Calculated properties

| crystal | space group | case | expt. | method | remark | result |
|---|---|---|---|---|---|---|
| orthorhombic Sn₂S₃Se | Pmc2₁ | 2D form, thickness of 2 layers | - | rSCAN | doubtful | electron affinity 5.26 eV |
| tetragonal HfZrSiGeO₈ | I4̄m2 | - | - | SevenNet-l3i5 (machine-learned potential) | - | energy of formation -2.84 eV per atom |
| SrPbGe2O6 | P4/mmm | - | - | PBE+D3 | doubtful | density of states within about 0.4 eV of the Fermi level 0.017 states/eV per atom |
| trigonal Sc₂InGaO₆ | P3̄m1 | neutral oxygen monovacancy (V_O) (next to 3 Ga and 1 Sc), 30-atom cell, μ_i = μ_i(pure element) | - | DFT-PBEsol | - | defect formation energy 3.85 eV |
| Ni3Sn4 | C2/m | (001) surface, 14.9 Å film | - | DFT (LDA) | - | work function 4.56 eV |
| scheelite-type BaWO₄ | - | (001)-oriented surface, t_film = 12.9 Å | - | PW91 | doubtful: it includes the strain energy of another functional's geometry | surface energy 0.35 J/m² |
| orthorhombic Mg₄Cd₄S₄TeSe₃ | Imm2 | - | - | DFT-PBEsol | - | hole mass (harmonic mean over directions) 0.386 m_e; energy of mixing from MgCdSSe and MgCdSTe in the Pmm2 structure 5.497 meV/atom |
| orthorhombic Ag₂CuAl₂ | Immm | neutral copper-on-aluminum antisite defect (Cu_Al), 35-atom host supercell | - | DFT-PBE | - | mean outward shift of the defect site's first shell of neighbours -0.032 Å; largest shift of a host atom 0.095 Å |
| orthorhombic CdHg₂Te₃ | Imm2 | (010)-oriented surface, t_film = 6.9 Å | - | revPBE+D3(BJ) | doubtful: the reference from which the result counts may be unsound | surface energy 0.44 J/m² |
| MnP-type CrP | - | (001)-oriented surface, t_film = 5.9 Å | - | DFT-PBE | - | density of states within about 0.2 eV of the Fermi level 0.950 states/eV per atom; spin polarisation near the Fermi level -5.92 %; largest spin moment on one atom 1.720 μB |
| monoclinic HfNbN₂ | C2/m | (010)-oriented surface, t_film = 4.6 Å | - | DFT-PBE | - | density of states within about 0.2 eV of the Fermi level 0.728 states/eV per atom |
| orthorhombic InSc₃N₄ | Pmm2 | manganese substitutional on scandium (Mn_Sc) (site 3 of 3), +2% biaxial strain in the (001) plane ({10-10} of the parent hexagonal lattice), 1 in 12 substituted | - | DFT-r2SCAN | - | substitution energy 3.64 eV |
| In2PSb | R3m | (11-20) surface, 6.6 Å film | - | DFT-PBE | - | ionization potential 4.70 eV |
| Rb2SiBrI5 | I4mm | (100) surface, 11.8 Å film | - | DFT-PBEsol | - | calculated band gap 0.36 eV |
| rhombohedral MgZnO₂ | R3̄m | (112̄0)-oriented surface, t_film = 7.6 Å | - | DFT-PBE | - | electron affinity 3.90 eV |
| monoclinic Pd₂GeSi | P2₁ | - | - | DFT-PBEsol | - | shortest distance between two atoms 2.429 Å |
| zinc-blende SnC | - | (110)-oriented surface, H-terminated 3.6 Å slab | - | DFT-r2SCAN | - | ionization potential 5.13 eV |
| Zr2W2C3 | R3m | V substituting for W (site 1 of 2), 1 in 8 | - | PET-OMat-S (machine-learned potential) | - | substitution energy -0.53 eV |
| orthorhombic SrHg₂Si₂ | Imm2 | aluminum substitutional on silicon (Al_Si) (5-fold site), with 12.5% aluminum and -1.2% equibiaxial strain parallel to (001) in the ordered crystal's frame | - | DFT-PBE | - | lattice constant a 4.013 Å; lattice constant b 5.168 Å; lattice constant c 11.45 Å; mean distance from the doped site to its 5 nearest neighbours 2.635 Å; change in volume per atom 0.854 % |
| trigonal LuCuS₂ | P3m1 | (112̄0)-oriented surface, t_film = 5.7 Å | - | DFT-PBEsol | - | ionization potential 4.68 eV |
| trigonal AuAg₂ | P3̄m1 | (0001)-oriented surface, t_film = 21.7 Å | - | DFT-PBE | - | mean distance to the nearest neighbour 2.919 Å; distance between the film's outermost nuclei 19.07 Å; shortest distance between two atoms 2.902 Å |
| 2H-SnS₂ | - | 2D form, thickness of 2 layers | - | PBE+D3(BJ) | - | mean electron mass 0.39 electron masses |
| orthorhombic Ti₂Nb₃CN₄ | Immm | (010)-oriented surface, t_film = 8.6 Å | - | DFT-PBE | doubtful: it includes the strain energy of another functional's geometry | surface energy 1.24 J/m² |
| tetragonal Li₂ClF | P4/mmm | (110)-oriented surface, t_film = 16.5 Å | - | DFT-PBEsol | - | surface energy -0.24 J/m² |
| monoclinic HfTiO₄ | Pc | (010)-oriented surface, t_film = 14.7 Å | - | DFT (LDA) | - | surface energy 1.43 J/m² |
| trigonal SrMg₂As₂ | P3̄m1 | indium substitutional on magnesium (In_Mg), with 25% indium and -3% equibiaxial strain parallel to (0001) in the ordered crystal's frame | - | WC | doubtful: the moment doesn't fit the electron count, so bands are partly filled on this k-mesh | calculated gap between filled and empty levels 0.000 eV |
| AlB2-type NbB2 | P6/mmm | neutral N interstitial, 24-atom cell, Nb-rich | - | AM05 | doubtful: it includes the strain energy of another functional's geometry | defect formation energy 4.25 eV |
| hexagonal NbW₂Mo₃S₆Se₆ | P6̄2m | - | - | DFT (LDA) | doubtful: it includes the strain energy of another functional's geometry | energy of mixing from WMoS2Se2 and NbMoS2Se2 in the P-6m2 structure -9.232 meV/atom |
| orthorhombic ZrTiO₄ | Pmc2₁ | chlorine substitutional on oxygen (Cl_O) (next to 1 Ti and 2 Zr), on 1 of 16 sublattice sites | undoped ZrTiO4 (alloy, Pbcn): band gap 3.65 eV (diffuse reflectance at room temperature) | DFT-r2SCAN | - | calculated widest gap near the Fermi level 2.624 eV; calculated gap between filled and empty levels 0.558 eV |
| willemite-II Si₃N₄ | - | neutral silicon monovacancy (V_Si), 28-atom supercell, Si-rich conditions | - | MACE-MPA-0 (machine-learned potential) | - | defect formation energy 10.91 eV |
| cubic Fe | Fm3̄m | (111)-oriented surface, t_film = 5.9 Å | Fe (phase not stated): mean surface energy 1.95 J/m² (solid-vapor surface) | DFT-PBE | doubtful: it includes the strain energy of another functional's geometry | surface energy 2.68 J/m² |
| ThCr2Si2-type BaPd₂As₂ | I4/mmm | neutral palladium monovacancy (V_Pd), 25-atom cell, μ_i = μ_i(pure element) | - | r²SCAN+SOC | doubtful: it includes the strain energy of another functional's geometry | defect formation energy 0.79 eV |